DFT results

At the r2SCAN level, ZrNi3Zn9 (C2/m) shows a phonon-limited resistivity at 300 K along the most conductive direction (r2SCAN, with any spin-orbit correction) of 24.20 uOhm cm.
At the r2SCAN+rVV10 with independent particles and HSE06's gap, where absorption reaches 1 per μm level, CdSiP2 (I-42d) (remark: 0.73 eV above the gap) shows a threshold energy hν for an absorption coefficient of 1 per micron of 2.70 eV.
According to anisotropic Eliashberg theory in r2SCAN, AuPd4B (C2/m) has a Tc within anisotropic Migdal-Eliashberg theory at the r2SCAN level of 0.0 K.
At the HSE06 level, GaCdSbS (R3m) shows a HSE06 BTE lattice thermal conductivity κ_L in the best-conducting direction at 300 K of 11.95 W/m·K.
According to r2SCAN, Al4SmCa (F-43m) (remark: 4f moments left out) has a magnetic moment of 0.00 Bohr magnetons per atom.
According to r2SCAN+rVV10, BeZn3S4 (I-42m) (temperature: 300) has a κ_L along the highest-κ direction at 300 K (r2SCAN, BTE) of 19.73 W/m·K, a r2SCAN-BTE orientationally averaged lattice thermal conductivity at 300 K in the isotopically pure limit of 20.71 W/m·K, a fractional four-phonon contribution to the inverse lifetime of heat-carrying phonons at 300 K from Boltzmann transport theory at the r2SCAN level of 9.4 %, a phonon MFP at 50% of cumulative κ_L at 300 K from the Boltzmann transport equation with r2SCAN of 266.6 nm, a lattice thermal conductivity along the a axis at 300 K from the Boltzmann transport equation with r2SCAN of 19.32 W/m·K and a lattice contribution to the thermal conductivity along b at 300 K (Boltzmann transport, r2SCAN meta-GGA) of 19.32 W/m·K.
According to r2SCAN, Ir3Hf2Ca (P4/mmm) has a theoretical density of 14.64 g cm⁻³, a ΔE vs. competing phases of -3 meV/atom, a cohesive energy of 6.90 eV atom⁻¹ and a DOS at E_F of 0.42 per eV per atom.
According to G0W0 with the Bethe-Salpeter equation (from r2SCAN), SnGeO3 (R-3) has a lowest zero-momentum exciton energy E_X (G0W0/BSE) of 4.17 eV and a theoretical exciton binding energy E_b accounted for in the optical band gap of 0.51 eV.
According to r2SCAN, AlZnAsS (R3m) has a magnetic moment of 0.00 Bohr magnetons per atom.
According to HSE06, Ga3SiCN3 (Pm) has a theoretical min. direct gap of 3.85 eV and a theoretical SOC-corrected band gap of 3.84 eV.
According to r2SCAN, Co4N (Pm-3m) has an average volume per atom of 10.2 A^3/atom.
At the HSE06 level, CsAs3O8 (C2/c) shows an average volume per atom of 14.8 A^3/atom. Measurements on it find a volume of 14.53 Å³/atom (293 K, diffraction).